## Y2PbTiO6 (R32)
r²SCAN results
hole effective mass (harmonic mean over directions): 4.118 m_e

## HgCd2STe2 (P3m1, No. 156)
PBEsol results
Hill shear modulus: 14.21 GPa
Hill-averaged Young's modulus: 38.65 GPa
second-order elastic constant C11: 68.75 GPa
second-order elastic constant C12: 36.27 GPa
second-order elastic constant C13: 32.11 GPa
second-order elastic constant C33: 75.78 GPa

## HfSi5C3Ge3 (P3m1, No. 156)
r²SCAN results
electronic density of states near the Fermi level (within about 0.4 eV): 0.268 states/eV per atom

## V4AgLuO12 (P-1, No. 2)
PBE results
calculated energy band gap: 1.4 eV

## spinel Sc2MgS4, started as I41/amd
r²SCAN results
calculated direct gap Eg,dir: 1.995 eV
measured: band gap = 3.0 eV (powder, 300 K, optical)

## PdCo4Fe5 (P4/m, No. 83)
PBEsol results
ΔHf: 0.0 eV per atom

## AlPtMo6 (Pm-3, No. 200), +1% uniaxial strain along [001]
PBEsol results
remark: doubtful
electronic density of states near the Fermi level (within about 0.2 eV): 0.607 states/eV per atom

## Zr2MoRu3Si3 (Amm2), -2% uniaxial strain along [100]
r²SCAN results
longest center-to-vertex distance in the Si coordination polyhedron: 2.791 Å
average transverse strain: 0.762 %

## CuBr, two-dimensional structure
rSCAN results
average electron effective mass: 0.41 m_e

## NbTaCN (R3m, No. 160)
PBE results
electronic density of states near the Fermi level (within about 0.2 eV): 0.291 states/eV per atom
Fermi velocity averaged over the Fermi surface: 7.712 10⁵ m/s
polarization-averaged intraband plasma energy: 6.835 eV
ħω_p,ab: 7.787 eV
c-axis Drude plasma frequency: 4.344 eV
orientation-averaged ρλ product: 8.924 10⁻¹⁶ Ω m²

## Sn2Au2Ag3Pd (Pm, No. 6)
PBE results
electronic density of states near the Fermi level (within about 0.2 eV): 0.311 states/eV per atom

## MnBr2, two-dimensional structure
r²SCAN results
ionization energy: 6.6 eV

## TaAlBa2O6 (Fm-3m, No. 225)
r²SCAN results
average electron effective mass: 0.93 m_e

## TiHf3O8 (P-43m, No. 215)
PBE results
remark: doubtful
hole effective mass (harmonic mean over directions): 2.401 m_e

## Sn2CGe (P-6m2, No. 187)
LDA results
volume: 22 Å^3/atom

## Sb4As3I3 (Cm, No. 8), +4.5% uniaxial strain along [001]
PBE+D3(BJ) results
electronic density of states near the Fermi level (within about 0.2 eV): 0.199 states/eV per atom
total energy per atom referenced to zero strain: 6.741 meV atom⁻¹
uniaxial stress (tension positive): 1.698 GPa

## CuGaRbAs2 (P-4m2, No. 115), at 4 GPa
PET-MAD-S 1.6 (machine-learned potential) results
volume: 24 Å^3/atom

## Al3TiN4 (P-43m, No. 215)
rVV10 results
electronic density of states near the Fermi level (within about 0.2 eV): 0.520 states/eV per atom
largest local magnetic moment (spin contribution): 0.481 μB

## TiVSi2 (Pmmm)
SCAN results
ΔHf: -0.4 eV per atom

## monoclinic InSe (C2/m, No. 12)
PBE+D3(BJ) results
calculated direct gap Eg,dir: 1.009 eV
measured: InSe (rhombohedral, R3m): smallest direct gap = 1.35 eV

## AlNbN2 (P-3m1, No. 164), +2.4% biaxial strain in the (0001) plane, other dimensions held
r²SCAN results
remark: without LO-TO splitting
maximum zone-center phonon frequency (no LO-TO splitting): 675 cm⁻¹

## InAlN2 (P3m1), +1.5% uniaxial strain along [0001]
PBE+D3(BJ) results
volume: 13 Å^3/atom

## Ti3SrBa2O9 (P-3m1, No. 164)
MACE-MPA-0 (machine-learned potential) results
remark: without LO-TO splitting
maximum zone-center phonon frequency (no LO-TO splitting): 743 cm⁻¹

## chalcopyrite CuAlSe2 (I-42d), -1.5% biaxial strain in the (001) plane
HSE06 results
calculated direct gap Eg,dir: 2.353 eV
measured: unstrained CuAlSe2 (I-42d): band gap = 2.67 eV (295 K)